Compound  Space group  Case  experiment  Functional  Remark  Theoretical smallest direct gap [eV]
C6FeN6Pb2  P-3, trigonal  ultrathin sheet, layer count 1  -  HSE06 hybrid DFT  -  4.723
Sr2CaBN3  P4/mmm  (110) surface, 5.2 Å film  -  rev-vdW-DF2  -  1.070
LaBiO3  Pnma  (100) surface, 12.9 Å film  -  HSE06 hybrid DFT  -  3.504
AlO8ScTa2  Cmmm, orthorhombic  (010) face, slab thickness = 10.1 Å  -  HSE06 hybrid DFT  -  3.717
CSScY  P6_3mc, hexagonal  (11-20) face, slab thickness = 7.1 Å  -  HSE06 hybrid DFT  -  1.774
AlGaIn2Te4  I-42m, tetragonal  (100) face, slab thickness = 8.3 Å  -  HISS  -  1.138
Na2PtS2  Immm, orthorhombic  -  -  rev-vdW-DF2  -  1.428
anatase titanium dioxide  I4_1/amd, tetragonal  (101) face, slab thickness = 7.0 Å  bulk TiO2 (anatase, I41/amd): smallest direct gap = 3.5 eV  HSE12s  -  5.307
MgZrIrIn  F-43m  -  -  HSE12s  -  1.763
Ca3N3V  Cmcm, orthorhombic  (001) face, slab thickness = 12.5 Å  -  HSE06 hybrid DFT  -  1.021
BRbS2  -  (11-20) slab, ≈8 Å thick, Rb → Na substitution at the outermost Rb sites  -  HSE06 hybrid DFT  -  3.919
Bi4Sb2Se4Te5  Cm, monoclinic  -  -  HSEsol  -  0.662
aluminum phosphide  P4_2/mnm, tetragonal  -  AlP (F-43m): smallest direct gap = 3.6 eV (298 K, at zone centre)  HISS  -  2.943
GeSb4SnTe8  C2/m, monoclinic  ultrathin sheet, 2 monolayers  -  HSE06@PBE  -  0.687
Pb2SeSn2Te3  C2/m, monoclinic  -  -  HISS  -  0.662
BaSiSr  F-43m, cubic  (110) face, slab thickness = 8.2 Å  -  MS-B86bl  doubtful: the gap is so narrow that the bands may be crossed or inverted  0.216
BaHOBr  Pnma  (010) surface, 4.3 Å film  -  r2SCAN meta-GGA  -  4.989
wurtzite gallium phosphide  -  -  GaP (P63mc): band gap = 2.19 eV (nanostructure, film, 10 K, photoluminescence excitation)  GLLB-SC  -  2.255
Cu2CdGeSe4  Pmn21  (010) surface, 13.7 Å film  bulk Cu2CdGeSe4 (wurtz-stannite, Pmn21): band gap = 1.2 eV (300 K, direct)  GGA-PBEsol  doubtful: the gap is so narrow that the bands may be crossed or inverted  0.157
AlAs2In2N  P3m1, trigonal  (11-20) face, slab thickness = 3.9 Å  -  r2SCAN+D3(BJ)-ATM  -  1.974
Pb5S2SeTe2  Imm2  (010) surface, 6.2 Å film  -  GGA-PBEsol  -  1.168
KO6ScTi2  C2/c, monoclinic  -  -  HISS  -  5.873
AgZnPO4  I-4  (100) surface, 12.8 Å film  -  GGA-PBEsol  -  1.962
half-Heusler ScNiBi  F-43m  (110) surface, 10.9 Å film  -  HSE06 hybrid DFT  -  0.258